{"formula": "Ag7Ga", "sg": "Pmmm, #47", "xc": "r²SCAN", "bulk modulus [GPa]": 101}
{"formula": "TaV2C2", "sg": "Immm", "xc": "HSE06", "density of states within about 0.2 eV of the Fermi level [states/eV per atom]": 0.302, "shear modulus (Hill average) [GPa]": 135.4, "Young's modulus (Hill average) [GPa]": 345.6, "Poisson's ratio (Hill average)": 0.276, "longitudinal speed of sound in a polycrystal [km/s]": 6.933, "transverse speed of sound in a polycrystal [km/s]": 3.855}
{"formula": "Y3PdZn2", "sg": "P4/mmm, #123", "xc": "MS-PBEl", "theoretical band gap [eV]": 0.00}
{"formula": "C10H11NTe", "sg": "P-1, #2", "case": "P = 1 GPa", "xc": "HSE06+D3(BJ)", "theoretical band gap [eV]": 3.63}
{"formula": "SrInCuS2Se", "sg": "Cmcm", "xc": "PET-OMat-S (machine-learned potential)", "lowest optical phonon at the zone centre (negative if imaginary) [cm⁻¹]": 29.89}
{"formula": "CdPb5O6", "case": "sheet", "xc": "r²SCAN", "remark": "doubtful", "electron affinity [eV]": 2.06}
{"formula": "MoAl", "sg": "Pmma, #51", "xc": "HSE06", "density of states within about 0.2 eV of the Fermi level [states/eV per atom]": 0.461, "mean Fermi velocity [10⁵ m/s]": 5.553}
{"formula": "Ni3AgInBi", "sg": "P-6m2, #187", "xc": "HISS+SOC", "density of states within about 0.2 eV of the Fermi level [states/eV per atom]": 0.308}
{"formula": "Li3Ba2SrAsSb2", "sg": "Amm2, #38", "xc": "PET-OMat-S (machine-learned potential)", "remark": "without LO-TO splitting", "highest zone-center phonon [cm-1]": 263}
{"formula": "Ag2GeS3", "sg": "Cmc2_1, #36", "xc": "LC-ωPBE", "theoretical band gap [eV]": 6.91, "measured": "optical gap 2.04 eV (extrapolated as for an indirect gap, at an unstated temperature, by diffuse reflectance, on a polycrystalline sample)"}
{"formula": "AgCrP2S6", "sg": "P2/c, #13", "case": "-2.4% axial strain in the [001] direction", "xc": "rev-vdW-DF2", "remark": "not the ground state", "magnetic moment [μB/atom]": 0.30}
{"formula": "FeB2", "sg": "P6/mmm, #191", "xc": "PBEsol+DMFT", "largest lasting moment of a d shell in the paramagnet [μB]": 0.440, "largest instantaneous moment of a d shell [μB]": 1.701, "mass enhancement of the quasiparticles": 1.504}
{"formula": "ZrCrAs", "sg": "Pnma, #62", "xc": "PBEsol", "formation energy [eV/atom]": -0.72}
{"formula": "Zr2TiS4Se2", "sg": "P3m1", "case": "+2% uniaxial strain along [11-20]", "xc": "r2SCAN+D3(BJ)", "volume [Å³/atom]": 22.7}
{"formula": "zinc-blende MnTe", "case": "+0.75% (111) biaxial strain", "xc": "MS-PBEl", "largest spin moment on one atom [μB]": 4.454, "measured": "unstrained MnTe (NiAs type, P63/mmc): ordered moment 5 μB (for Mn)"}
{"formula": "Cd4HgZnSe6", "sg": "P3m1", "xc": "PBEsol", "volume [Å³/atom]": 27.2}
{"formula": "Cs2HgSe2", "sg": "C2/m, #12", "xc": "r²SCAN", "electron effective mass [m_e]": 0.41}
{"formula": "La3AsS3", "sg": "P2_1/m, #11", "xc": "HSE06", "electron effective mass [m_e]": 0.31}
{"formula": "Ta2Cr3C2N3", "sg": "P3m1, #156", "case": "-0.75% (0001) biaxial strain", "xc": "PBEsol", "theoretical band gap [eV]": 0.00}
{"formula": "RbK4CuAs2", "sg": "R-3m, #166", "xc": "HSE06", "theoretical band gap [eV]": 1.34}
{"formula": "MgRh4Al3", "sg": "Cmmm", "xc": "PET-OMAD-S (machine-learned potential)", "bulk modulus [GPa]": 174}
{"formula": "C13H9BrN2O2S", "sg": "P2_1/c, #14", "xc": "optB86b-vdW", "theoretical smallest direct gap [eV]": 1.768}
{"formula": "GdFeGe2", "sg": "Cmcm, #63", "xc": "PBEsol", "density of states within about 0.2 eV of the Fermi level [states/eV per atom]": 0.959, "spin polarisation near the Fermi level [%]": -23.07, "largest spin moment on one atom [μB]": 6.972}
{"formula": "Ba6Bi3O2", "sg": "I4/mmm", "xc": "MACE-MPA-0 (machine-learned potential)", "remark": "without LO-TO splitting", "highest zone-center phonon [cm-1]": 277}
{"formula": "TiCo4Pt", "sg": "F-43m, #216", "xc": "PBEsol", "magnetic moment [μB/atom]": 0.90}
{"formula": "Cr2Cu4Al5In3", "sg": "C2, #5", "xc": "PBEsol+DMFT", "largest lasting moment of a d shell in the paramagnet [μB]": 2.917, "largest instantaneous moment of a d shell [μB]": 3.267}
{"formula": "Pb5HgSe6", "sg": "C2/m, #12", "case": "+0.75% (001) biaxial strain", "xc": "r²SCAN", "volume [Å³/atom]": 28.8}
{"formula": "KB2SbO6", "sg": "R-3, #148", "xc": "r²SCAN", "bulk modulus [GPa]": 66}
{"formula": "Ru4Cu3Al3", "sg": "Cm, #8", "xc": "r²SCAN", "shortest distance from Ru to its first shell of neighbours [Å]": 2.555, "longest distance from Ru to its first shell of neighbours [Å]": 2.888}
{"formula": "Ti2TaMo5", "sg": "P4_2/mmc, #131", "xc": "r²SCAN", "lattice constant a [Å]": 6.335, "lattice constant c [Å]": 6.344, "density [g/cm³]": 9.867, "mean distance to the nearest neighbour [Å]": 2.741}
{"formula": "cubic ZnS", "xc": "TM", "energy relative to the P63mc structure [meV/atom]": -1.46}
{"formula": "MgBeZn2O4", "sg": "I-42m", "xc": "N12-SX", "volume [Å³/atom]": 10.4}